First-principles data

orthorhombic tridymite (SiO2) (space group C2221) was studied in DFT-PBEsol, where its theoretical bandgap equals 5.59 eV. In experiments on SiO2 (amorphous), the band gap is 8.9 eV (approximate).
Within GLLB-SC, SiGe (space group Cm, #8) is found to have a theoretical bandgap of 0.86 eV. In experiments on Si0.5Ge0.5 (alloy, amorphous), the optical gap is 1.43 eV (film, hydrogenated a-Si,Ge:H, about 50 at.% Ge, magnetron sputtered, Tauc plot).
NbCrN₂ (space group P3m1, #156) was studied in DFT-PBEsol, where its theoretical bandgap equals 0.00 eV.
ZnGeSi₂N₄ (space group I4̄, #82) (pressure: 3 GPa) was studied in DFT-PBE, where its theoretical bandgap equals 0.00 eV.
chalcopyrite ZnSiAs2 (space group I-42d) was studied in HSE06@PBE, where its theoretical bandgap equals 1.76 eV. Experimentally, it has a band gap of 1.7 eV.
Within DFT (LDA), C54 TiGe2 (space group Fddd) (-2.25% biaxial strain in the (001) plane) is found to have a theoretical bandgap of 0.00 eV. In experiments on unstrained TiGe2 (Fddd), the band gap is 0 eV (metallic, no gap).
TaW₅Mo₂ (space group Pm, #6) (under biaxial strain of +2% in the (010) plane) was studied in rev-vdW-DF2, where its theoretical bandgap equals 0.00 eV.
Within WC, a sheet of CdGeI4 is found to have a theoretical bandgap of 1.95 eV.
Within PBEsol+SOC, a 2D sheet of HfNbTe₄ is found to have a theoretical bandgap of 0.00 eV.
Within DFT-PBE, rock-salt rubidium bromide is found to have a theoretical bandgap of 4.22 eV. Experimentally, it has a band gap of 7.2 eV.
A 2D sheet of SnCdSSe (-0.8% in-plane biaxial strain) was studied in hybrid DFT (HSE06), where its theoretical bandgap equals 0.88 eV.
LiZrNbAg (space group Pmm2, #25) (under biaxial strain of +2% in the (100) plane) was studied in PBEsol+D3(BJ)-ATM, where its theoretical bandgap equals 0.00 eV.
Within DFT (LDA), manganese bismuthide (MnBi) (space group P6₃/mmc, #194) (under biaxial strain of -0.75% in the (112̄0) plane) is found to have a theoretical bandgap of 0.00 eV. When unstrained MnBi (low-temperature phase, NiAs type, P63/mmc) is measured, the band gap is 0 eV (metallic, no gap).
Within PBE+D3(BJ), WSnS₄ (space group Pmma, #51) (+1% [010] uniaxial strain) is found to have a theoretical bandgap of 0.00 eV.
Nb₂WMoS₈ (space group Pmm2, #25) (under biaxial strain of +1% in the (010) plane) was studied in PBE+D3(BJ), where its theoretical bandgap equals 0.00 eV.
Within DFT-PBEsol, Sn₂GeTe₃ (space group P3̄m1, #164) (+2% axial strain along [0001] at fixed cross-section) is found to have a theoretical bandgap of 0.00 eV.